HSE06 predicts that the (11-20) surface of ZnHgSSe (space group P3m1) (4.1 Å film) has a calculated band gap of 2.99 eV.
r2SCAN gives ordered InTe0.5Se0.5 (space group P3m1, No. 156) a calculated band gap of 0.57 eV.
PBEsol predicts that the (010) surface of Ta2O5 (space group Cmmm) (19.7 Å film) has a calculated band gap of 0.91 eV. Experiment gives bulk Ta2O5 (phase not stated) a band gap of 4.2 eV (300 K).
PBEsol gives BaSrTi2O6 (space group I4mm) a calculated band gap of 1.80 eV. As measured, Ba0.5Sr0.5TiO3 (alloy, Pm-3m) has an optical gap of 3.2 eV (film, spin-coated at 8000 rpm on Si, annealed at 850 C, Tauc plot from reflectance).
PBEsol gives Li4SrCTe(11-20) surface (space group R3m, No. 160) (film thickness 8.5 Å) (remark: doubtful: the cells may differ in a second way, such as a distortion that only some of them made, so their differences needn't come from the stated change) a calculated band gap of 0.00 eV.
HSE06 predicts that MgS2 (space group R-3m) has a calculated band gap of 2.13 eV.
HSE06@PBE predicts that SiSe2 (space group P3121) has a calculated band gap of 2.32 eV. Experimentally, SiSe2 (phase not stated) has a band gap of 2.4 eV.
LDA gives the (100) surface of InAlP2 (space group P-4m2) (14.0 Å film) a calculated band gap of 0.91 eV. In the lab, Al0.5In0.5P (alloy, F-43m) shows a smallest direct gap of 2.61 eV (film, 6e+17 carriers per cm³, p-type cladding layer in laser structure, photoreflectance).
HSE06 predicts that MgO has a calculated band gap of 6.21 eV. When it is measured, the band gap is 8.0 eV (rock-salt, approximate value).
RPBE gives SnZnN2(11-20) surface (space group P3m1, No. 156) (film thickness 5.1 Å) a calculated band gap of 0.31 eV.
PBE+D3(BJ) predicts that a two-dimensional structure of MoSeTe (space group P21/m, No. 11) (1L) has a calculated band gap of 0.00 eV.
r2SCAN gives VTiO4 (space group Pmc21, No. 26) a calculated band gap of 0.00 eV.
HSE06@PBE predicts that ordered In0.5Al0.5N(100) surface (space group Pna21, No. 33) (film thickness 11.5 Å) has a calculated band gap of 1.98 eV. Experiment gives In0.5Al0.5N (alloy, wurtzite, P63mc) an optical gap of 2.56 eV (film, sputtered on sapphire, degenerate n-type 10^20-10^21 cm-3, Burstein-Moss shifted).
r2SCAN gives scheelite-type ZrGeO4(001) surface (film thickness 5.3 Å) a calculated band gap of 4.30 eV.
PBE gives TiSi2O6 (space group C2, No. 5) a calculated band gap of 4.34 eV.
PBEsol predicts that rhombohedral GaLaO3 has a calculated band gap of 3.70 eV. Experimentally, GaLaO3 (Pnma) has a band gap of 4.4 eV.
HSE06@PBE predicts that GaLiCs2Cl6 (space group P4/mmm, No. 123) has a calculated band gap of 2.06 eV.
HSE06@PBE gives BN (space group Fmm2) a calculated band gap of 4.61 eV. Measurements on BN (P63/mmc) find an optical gap of 5.96 eV (luminescence excitation).
RPBE predicts that Sn2PbSe3 (space group P-3m1, No. 164) has a calculated band gap of 0.00 eV.
HSE06 gives AlAs(110) surface (film thickness 8.1 Å) a calculated band gap of 1.87 eV. As measured, bulk AlAs (F-43m) has a band gap of 2.16 eV (approximate).
HSE06+D4 gives Zn3CdMg2O6 (space group P31m, No. 157) a calculated band gap of 2.83 eV.
RPBE gives Ti2CSi (space group Pmc21) a calculated band gap of 0.00 eV.
HSEsol predicts that rutile HfO2(001) surface (space group P42/mnm, No. 136) (film thickness 6.4 Å) has a calculated band gap of 5.66 eV. In experiments on bulk HfO2 (P21/c), the band gap is 5.9 eV.
PBEsol gives GeSiCSn(11-20) surface (space group P3m1, No. 156) (film thickness 3.7 Å) a calculated band gap of 0.75 eV.